Calculated properties

Q: What does DFT (PBEsol) give for MoSiC2 (P6_3mc) (+1% biaxial strain in the (0001) plane)?
A: The a-axis length is 3.123 Å, the lattice constant c is 11.05 Å, the ρ is 5.267 g/cm³, the mean nearest-neighbour (NN) spacing is 1.935 Å, the minimum distance from Si to its nearest neighbors is 1.889 Å and the largest Si–ligand distance in the first coordination shell is 1.941 Å.

Task: estimate the AM05 result for CdHgIn2Al2O8 (Pm) (-0.8% biaxial strain in the (001) plane).
Answer: volume per atom 12.5 Å³/atom

Task: estimate the GLLB-SC result for Se (elemental selenium) (P3_121).
Answer: calculated lowest direct bandgap 0.968 eV
When it is measured, the smallest direct gap is 1.95 eV (at an unstated temperature).

Task: estimate the GLLB-SC result for K2CuBiBr6 (Fm-3m) (at 2 GPa).
Answer: calculated lowest direct bandgap 2.949 eV

Task: estimate the MACE-MPA-0 (machine-learned potential) result for HfZr2S6 (P-3m1).
Answer: lowest optical phonon frequency at Γ (imaginary shown as negative) 42.34 cm^-1

Q: What does DFT (PBEsol) give for a freestanding sheet of ordered W0.5Mo0.5Se2 (+2.25% uniaxial strain along a shortest lattice vector, other dimensions held)?
A: The calculated lowest direct bandgap is 1.474 eV.

Task: estimate the DFT (PBE) result for Pb3Ti2SnO9 (Pm) (-1.6% uniaxial strain along [010]) (remark: doubtful).
Answer: direction-averaged hole mass mh (harmonic mean) 0.700 mₑ

Task: estimate the SevenNet-l3i5 (machine-learned potential) result for Ag3Bi (Pm-3m).
Answer: bulk modulus K 64 GPa

Task: estimate the PET-MAD-S 1.6+D3(BJ) (machine-learned potential) result for BiSb3Se3Te3 (R3m) (+1.6% uniaxial strain along [100], other dimensions held).
Answer: strain energy 1.580 meV per atom and tension-positive uniaxial stress 1.031 GPa

Task: estimate the DFT (PBEsol) result for a freestanding sheet of SnSe2 (tin(IV) selenide).
Answer: mean nearest-neighbour (NN) spacing 2.707 Å, z_max − z_min of the atomic positions 3.174 Å, a-axis length 3.797 Å and mean bond length between the Sn site and its 6 nearest neighbours 2.707 Å

Task: estimate the HSE06@PBE result for ordered PbS0.5Se0.5 (R-3m) (at 2 GPa) (remark: doubtful: the step to a band edge, which was taken from another method's bands, may not hold here).
Answer: calculated VBM–CBM gap 0.64 eV
Experiment gives PbS0.5Se0.5 (alloy, Fm-3m) at ambient pressure a band gap of 0.33 eV (300 K).

Q: What does PET-MAD-S 1.6 (machine-learned potential) give for SrPd2As2 (I4/mmm) (at 2 GPa) (remark: without LO-TO splitting)?
A: The ω_max(Γ) is 208 cm^-1.

Task: estimate the DFT (PBE) result for cubic lanthanum aluminum oxide (Pm-3m) (+1.5% uniaxial strain along [110]) (remark: doubtful).
Answer: direction-averaged hole mass mh (harmonic mean) 0.919 mₑ

Task: estimate the DFT (PBE) result for Rh3Pt (Imm2).
Answer: D(E) averaged from about 0.2 eV below to about 0.2 eV above EF 1.811 states/eV per atom and ⟨vF⟩ 3.159 10⁵ m/s

Q: What does MACE-MPA-0 (machine-learned potential) give for GaAl2Sb3 (I-4m2) (+1% uniaxial strain along [001], other dimensions held)?
A: The strain energy is 0.681 meV per atom and the tension-positive uniaxial stress is 0.727 GPa.

Q: What does DFT (r2SCAN) give for a sheet of GaTe?
A: The electron band mass is 0.27 mₑ.

Task: estimate the PBE+D3(BJ) result for SnHgSe2 (P-6m2).
Answer: volume per atom 32.8 Å³/atom

Task: estimate the DFT (r2SCAN) result for ordered Hf0.5Ti0.5Si (Pmmm).
Answer: ΔEf -0.46 eV/atom

Task: estimate the PET-MAD-S 1.6 (machine-learned potential) result for In3NP2 (P3m1).
Answer: volume per atom 22.1 Å³/atom

Q: What does SevenNet-0 (machine-learned potential) give for Zr3NbO8 (R-3m)?
A: The bulk modulus K is 218 GPa.

Q: What does revPBE+D3 give for CdZn2Te3 (C2221)?
A: The calculated VBM–CBM gap is 1.21 eV.

Q: What does DFT (PBE) give for PdNiGe (P3m1) (-0.8% biaxial strain in the (0001) plane)?
A: The relative change in the (0001) interplanar spacing is 2.012 %.

Q: What does DFT (PBE) give for LaZn5 (P6/mmm)?
A: The volume per atom is 18.5 Å³/atom.
In the lab, it shows a volume of 18.36 Å³/atom (296 K, diffraction).

Task: estimate the DFT (PBEsol) result for NaAgGa8 (C2/m).
Answer: ΔEf -0.04 eV/atom

Q: What does PBE+U give for CuFe2Sb2O8 (P-1)?
A: The maximum local spin moment is 3.710 μB.

Q: What does DFT (PBEsol) give for Sn3SeTe2 (P-3m1)?
A: The lowest optical phonon frequency at Γ (imaginary shown as negative) is 30.38 cm^-1.

Task: estimate the DFT (PBEsol) result for InAlN2 (P3m1) (-0.8% biaxial strain in the (0001) plane) (remark: without LO-TO splitting).
Answer: ω_max(Γ) 715 cm^-1

Q: What does MACE-MPA-0 (machine-learned potential) give for ordered Ge0.25Sn0.375Si0.375 (R3m) (at 2 GPa)?
A: The volume per atom is 25.6 Å³/atom.

Task: estimate the MACE-MPA-0 (machine-learned potential) result for SnGeSi2O8 (P321) (P321 order with 0% unlike pairs).
Answer: energy relative to the ordered P3 structure 9.410 meV per atom

Task: estimate the DFT (r2SCAN) result for HfTiO4 (P-421m) (+1% uniaxial strain along [100]) (remark: doubtful).
Answer: electron band mass 3.37 mₑ

Q: What does vdW-DF-cx give for Rb2Te (P63/mmc) (at 1.5 GPa)?
A: The electron band mass is 0.23 mₑ.

Q: What does DFT-LDA give for Ge5Si9 (R3m) (+1.5% uniaxial strain along [0001], other dimensions held)?
A: The direction-averaged hole mass mh (harmonic mean) is 0.151 mₑ, the strain energy is 2.669 meV per atom and the tension-positive uniaxial stress is 2.692 GPa.